Computed values

A sheet of 2H-WS2 [P63/mmc] (2 layers) was studied in rev-vdW-DF2, where its electron affinity equals 4.14 eV. Experimentally, WS2 (R3m) has an electron affinity of 3.62 eV (film, 1 layer, inverse photoemission with UPS).